## CdCl2-type CdBr2 (R-3m)
PBE+D3(BJ) results
remark: without LO-TO splitting
highest Γ-point phonon frequency: 160 cm^-1

## ScAlAs2 (#156)
DFT (LDA) results
remark: without LO-TO splitting
highest Γ-point phonon frequency: 331 cm^-1

## cubic boron arsenide
DFT-PBEsol results
remark: without LO-TO splitting
highest Γ-point phonon frequency: 691 cm^-1
measured: highest zone-centre phonon = 697.7 cm⁻¹ (zinc blende, single crystal, Raman spectroscopy)

## cubic SrF2 (Fm-3m)
r²SCAN+rVV10 results
remark: without LO-TO splitting
highest Γ-point phonon frequency: 295 cm^-1
measured: highest zone-centre phonon = 383 cm⁻¹ (fluorite, 300 K)

## WMoBSi (#156)
DFT-PBEsol results
remark: without LO-TO splitting
highest Γ-point phonon frequency: 685 cm^-1

## cubic barium chloride, at 2 GPa
DFT-PBEsol results
remark: without LO-TO splitting
highest Γ-point phonon frequency: 181 cm^-1

## calcite (calcium carbonate)
DFT-PBEsol results
remark: without LO-TO splitting
highest Γ-point phonon frequency: 1432 cm^-1
measured: CaCO3 (calcite, R-3c): highest zone-centre phonon = 1440 cm⁻¹ (powder, film, micro-Raman)

## MgZnSSe (#160)
DFT-PBEsol results
remark: without LO-TO splitting
highest Γ-point phonon frequency: 350 cm^-1

## fluorite-type NbH2 (Fm-3m), -1.2% uniaxial strain along [001]
PET-OMat-S (machine-learned potential) results
remark: without LO-TO splitting
highest Γ-point phonon frequency: 1292 cm^-1

## TaIrCu2 (P4/mmm)
PET-OMAD-S (machine-learned potential) results
remark: without LO-TO splitting
highest Γ-point phonon frequency: 223 cm^-1

## rock salt hafnium monocarbide, ε_[001] = +1.5%, uniaxial
DFT-PBEsol results
remark: without LO-TO splitting
highest Γ-point phonon frequency: 459 cm^-1

## Ta2PtAl5 (#123)
DFT-PBEsol results
remark: without LO-TO splitting
highest Γ-point phonon frequency: 335 cm^-1

## Zr2MoC (P63/mmc)
DFT-PBEsol results
remark: without LO-TO splitting
highest Γ-point phonon frequency: 541 cm^-1

## rock-salt RbCl (Fm-3m)
DFT-PBEsol results
remark: without LO-TO splitting
highest Γ-point phonon frequency: 114 cm^-1
measured: RbCl (Fm-3m): highest zone-centre phonon = 118 cm⁻¹ (film, far-infrared transmission)

## hcp Cd (P63/mmc)
DFT-r2SCAN results
remark: doubtful: it relaxed to a cell whose proportions differ from the given one's by over 8%; without LO-TO splitting
highest Γ-point phonon frequency: 87 cm^-1

## PbZnS2 (#186)
PET-OMat-S (machine-learned potential) results
remark: without LO-TO splitting
highest Γ-point phonon frequency: 304 cm^-1